At the DFT-r2SCAN level, Zr2AlSi (Amm2, no. 38) shows a mean atomic volume of 18.8 A^3/atom.
At the DFT-r2SCAN level, MnCuP (P4222, no. 93) shows a formation energy from the elements of -0.36 eV/atom.
At the DFT-r2SCAN level, Lu2HfRe5Al (P-3m1, no. 164) shows a calculated E_g of 0.00 eV.
At the DFT-r2SCAN level, SrLu2ThO6 (P-3m1, no. 164) shows a magnetic moment per atom of 0.00 μB per atom.
At the r2SCAN+rVV10 level, PbLuCuTe3 (Cmcm, no. 63) shows a magnetic moment per atom of 0.00 μB per atom.
According to DFT-PBEsol, Pr3Ru3I (R-3m, no. 166) has a mean atomic volume of 26.5 A^3/atom.
At the r2SCAN+rVV10 level, Rb2TlAuS2 (C2/c, no. 15) shows a magnetic moment per atom of 0.00 μB per atom.
At the PBEsol+DMFT at 600 K with a fixed double counting, paramagnetic level, ScCo5 (F-43m, no. 216) (double counting: fixed, kelvin: 600) shows a DMFT-calculated electronic gap of the paramagnet of 0.0 eV, a largest PM-state long-lived site magnetic moment along one axis calculated with DMFT of 1.5 Bohr magnetons and a largest DMFT instantaneous on-site magnetic moment (z component) of 1.81 Bohr magnetons.
At the r2SCAN+rVV10 level, Cs2RbAs (P63/mmc, no. 194) shows a mean atomic volume of 44.8 A^3/atom.
At the DFT-r2SCAN level, K2VAsO5 (Pma2, no. 28) shows a calculated density of 2.91 g/cm3 and an energy of cohesion of 4.72 eV/atom.
Experimentally, AgCrSe2 (ordered layered phase, R3m) has a band gap of 0.5 eV (single crystal, optical conductivity from reflectivity). At the DFT-r2SCAN level, silver chromium diselenide (AgCrSe2) (R3m, no. 160) shows a calculated E_g of 0.31 eV.
According to DFT-r2SCAN, ZrVGe (I4/mmm) has a mean atomic volume of 16.9 A^3/atom.
At the DFT-r2SCAN level, cadmium metatantalate (CdTa2O6) (P42/mnm, no. 136) shows a formation energy from the elements of -2.73 eV/atom.
According to r2SCAN+rVV10, BiBeCl5 (C2/m) has a magnetic moment per atom of 0.00 μB per atom.
According to DFT-r2SCAN, TiMnGe (P-62m, no. 189) has a formation energy from the elements of -0.58 eV/atom.
At the DFT-r2SCAN level, AgPd3S4 (Pm-3n, no. 223) shows a calculated density of 6.42 g/cm3, an energy of cohesion of 3.63 eV/atom and a DOS(E_F) of 0.57 per eV per atom.
According to DFT-r2SCAN, Ba2PtH6 (I4/mmm, no. 139) has a mean atomic volume of 14.9 A^3/atom.
At the DFT-r2SCAN level, LuCoH4 (Cmcm) shows a maximum local moment m_max of 1.28 Bohr magnetons, a μ_0M of 0.00 T and a lowest energy among non-FM spin configurations, referenced to FM of -116 meV per magnetic atom.
According to r2SCAN fit to orders, mean field, rutile-type PdF2 (P42/mnm) (transition: Néel) has a T_N^MF (total-energy mapping) of 419 K.
According to a fit to the RPA's screening (on r2SCAN's bands), As4OS3·H2O (P1, no. 1) has a reciprocal screening length of 1.20 Å⁻¹.
At the DFT-r2SCAN level, Ni2ZnP (Pmn21) (no spin) shows a calculated density of 7.29 g/cm3, an energy of cohesion of 3.90 eV/atom and a DOS(E_F) of 0.34 per eV per atom.
As measured, BaFe2O4 (Cmc21) has a volume of 15.47 Å³/atom (diffraction). At the DFT-HSE06 level, barium monoferrite (BaFe2O4) (P6322, no. 182) shows a mean atomic volume of 16.3 A^3/atom.
At the DFT-r2SCAN level, Na2Fe(SO4)2 (C2/c, no. 15) shows a formation energy from the elements of -1.73 eV/atom.
Experimentally, Bi2Ge3Te6 (R3m) has a volume of 28.37 Å³/atom (diffraction). At the r2SCAN+D4 level, Bi2Ge3Te6 (R3m, no. 160) shows a mean atomic volume of 31.0 A^3/atom.